Computed values

When CdAlS2Cl (P2/m) (at 3 GPa) is calculated with PBEsol+D3(BJ), the hole mass (harmonic mean over directions) is 0.966 m_e.

We ran GGA-PBE on ordered MgS0.6Se0.4 (R3m) and found that its formation energy is -1.35 eV per atom.

When MoReSe4 (P-6m2) is calculated with PBE+D3(BJ), the density is 8.563 g/cm³, the mean distance to the nearest neighbour is 2.524 Å, the lattice constant a is 3.258 Å, the lattice constant c is 12.62 Å and the mean distance from the Mo site to its 6 nearest neighbours is 2.524 Å.

When TaNbO5 (Pm) (+2.4% biaxial strain in the (010) plane) is calculated with GGA-PBE, the longest distance from Ta to its first shell of neighbours is 2.207 Å and the strain normal to the (010) plane is -0.943 %.

When Pt7CoGeSn3 (Pm) is calculated with GGA-PBE, the largest spin moment on one atom is 0.570 μB.

We ran GGA-PBE on Sr3SiSe (P3m1) (at 1 GPa) and found that its electron effective mass is 0.36 electron masses.

When monoclinic zirconium oxide is calculated with PBE0@PBE, the theoretical smallest direct gap is 6.364 eV. Experimentally, it has a smallest direct gap of 5.3 eV (monoclinic, electron energy loss spectroscopy).

When 1T-platinum(IV) selenide is calculated with rev-vdW-DF2, the lowest optical phonon at the zone centre (negative if imaginary) is 158.0 cm⁻¹.